{"formula": "Ba₂ZrSnO₆", "sg": "P4/mmm", "xc": "B1WC", "calculated minimum direct band gap [eV]": 4.131, "observed": "BaZr0.5Sn0.5O3 (alloy, Pm-3m): band gap 4.2 eV (UV-vis diffuse reflectance at room temperature)"}
{"formula": "t-zirconia", "case": "uniaxial [001] strain of +2%", "xc": "HSE12", "calculated minimum direct band gap [eV]": 6.360, "observed": "ZrO2 (tetragonal, P42/nmc): smallest direct gap 5.87 eV (film, nanostructure, 5 nm layers in Al2O3 nanolaminate, Al2O3 absorption subtracted, optical transmission and reflection)"}
{"formula": "Sr₃Ti₂ZrO₉", "sg": "P3̄m1", "case": "(0001)-plane biaxial strain: +2.4%", "xc": "GW (G0W0@HSE06)", "calculated minimum direct band gap [eV]": 4.218}
{"formula": "orthorhombic germanium selenide", "case": "uniaxial [010] strain of -0.5%", "xc": "PBEsol", "calculated minimum direct band gap [eV]": 0.731, "observed": "unstrained GeSe (orthorhombic layered, Pnma): smallest direct gap 1.21 eV (300 K, photoreflectance)"}
{"formula": "ordered Sn₀.₅Ge₀.₂₅Si₀.₂₅", "sg": "R3m", "xc": "r2SCANh", "calculated minimum direct band gap [eV]": 0.541}
{"formula": "monoclinic gallium telluride", "xc": "rVV10", "calculated minimum direct band gap [eV]": 0.438, "observed": "band gap 1.69 eV"}
{"formula": "HgHfBr₆", "sg": "R3̄", "case": "at the lattice parameters of HgHfCl₆", "xc": "HSE06", "calculated minimum direct band gap [eV]": 2.693}
{"formula": "silicon carbide", "sg": "Imm2", "xc": "vdW-DF-cx", "calculated minimum direct band gap [eV]": 1.597, "observed": "SiC (3C, F-43m): smallest direct gap 6.0 eV (298 K)"}